Calculated properties

With r²SCANh, we obtain for AgCdAlTe3 [Cm] a theoretical bandgap energy of 1.42 eV.

With Boltzmann equation in r²SCAN, we obtain for α-Sm2S3 [Pnma] an off-diagonal share of the lattice thermal conductivity at 300 K from r2SCAN Boltzmann transport of 7.70 %, a highest-to-lowest directional ratio of lattice thermal conductivity κ_l at 300 K obtained by solving the BTE with r2SCAN force constants of 2.17, a 300 K lattice thermal conductivity (LTC) in the lowest-κ direction from r2SCAN Boltzmann transport calculations of 1.86 W/m·K, a r2SCAN BTE mode-averaged phonon linewidth normalized by frequency at 300 K of 2.03 % and a κ_l,avg at T = 300 K (r²SCAN) of 2.74 W/m·K.

Calculations on the (001) face of YZrSb [I4/mmm] with DFT (r2SCAN) yield a γ_surf of 0.88 J/m².

In experiments on LiNbO3 (R-3), the highest zone-centre phonon is 738 cm⁻¹ (powder, Raman scattering). Calculations on ferroelectric LiNbO3 [R3c] with hybrid DFT (HSE06) yield a maximum phonon frequency ω_max at Γ (HSE06, no NAC) of 915 1/cm, an IR intensity of the strongest mode (HSE06) of 2166 km/mol per formula unit, a total IR intensity per unit volume (HSE06) of 144.73 km/mol per Å³, a relative contribution of the most intense peak to the total infrared intensity at the HSE06 level of 28 % and a ν (strongest IR line, HSE06) of 582 1/cm.

Calculations on CaNb4O10 [P1] with hybrid DFT (HSE06) yield a theoretical bandgap energy of 0.98 eV.

With Boltzmann equation in r²SCAN+rVV10, we obtain for stannite Cu2CdSiTe4 [I-42m] an off-diagonal share of the lattice thermal conductivity at 300 K from r2SCAN Boltzmann transport of 2.00 %, a highest-to-lowest directional ratio of lattice thermal conductivity κ_l at 300 K obtained by solving the BTE with r2SCAN force constants of 1.28, a 300 K lattice thermal conductivity (LTC) in the lowest-κ direction from r2SCAN Boltzmann transport calculations of 4.18 W/m·K, a r2SCAN BTE mode-averaged phonon linewidth normalized by frequency at 300 K of 1.60 %, an average κ_L at 300 K (BTE, r2SCAN) of 4.97 W/m·K and an average lattice thermal conductivity at 300 K for a grain size of 20 nm (r2SCAN+rVV10) of 1.366 W/m·K.

Calculations on Tl2MgSnTe4 [I-42m] with an optimally tuned hybrid (PBE-based) yield a tuned short-range exact-exchange mixing parameter of 27.6 % and a quadratic spread of the Wannier function used to tune the functional of 5.51 Å².

Calculations on Au2Al3 [P-3m1] with DFT (r2SCAN) yield a magnetization M of 0.00 μB/atom.